{"formula": "Ga3Al5PAs7", "sg": "R3m, no. 160", "xc": "PET-OMat-S (machine-learned potential)", "volume [Å³ per atom]": 23.3}
{"formula": "Cr3Pt5", "sg": "P4/mmm, no. 123", "xc": "r2SCAN+rVV10", "volume [Å³ per atom]": 14.6}
{"formula": "Ca3YNP2", "sg": "Immm, no. 71", "case": "-1.5% strain applied along the [001] axis", "xc": "PET-OMat-S+D3(BJ) (machine-learned potential)", "volume [Å³ per atom]": 21.4}
{"formula": "CoPdPt6Ni6", "sg": "Cm, no. 8", "xc": "r2SCAN", "volume [Å³ per atom]": 13.3}
{"formula": "CsAuSe2", "sg": "P4/mbm, no. 127", "case": "0.5 GPa", "xc": "r2SCAN", "volume [Å³ per atom]": 32.2}
{"formula": "TiPt4S4Se6", "sg": "P3m1, no. 156", "xc": "rev-vdW-DF2", "volume [Å³ per atom]": 20.1}
{"formula": "CS2", "sg": "P42/mnm", "xc": "HSE06+D3", "volume [Å³ per atom]": 31.0}
{"formula": "In3AuAl3Ge2", "sg": "P-62m, no. 189", "case": "-2.4% (10-10) biaxial strain", "xc": "r2SCAN", "volume [Å³ per atom]": 19.7}
{"formula": "gamma-SeO2", "case": "-1% (001) biaxial strain", "xc": "rev-vdW-DF2", "volume [Å³ per atom]": 14.2, "experiment": "unstrained SeO2 (P42/mbc): volume 14.58 Å³/atom (139 K, diffraction)"}
{"formula": "TiIr", "sg": "Pmma, no. 51", "xc": "PBEsol", "volume [Å³ per atom]": 14.6, "experiment": "TiIr (P4/mmm): volume 15.21 Å³/atom (diffraction)"}
{"formula": "V2MoO6", "sg": "P-31m, no. 162", "xc": "PBEsol+U", "volume [Å³ per atom]": 10.1}
{"formula": "Cu6MgGe", "sg": "Cmmm, no. 65", "case": "atomic ordering with Cmmm symmetry", "xc": "r2SCAN", "volume [Å³ per atom]": 12.6}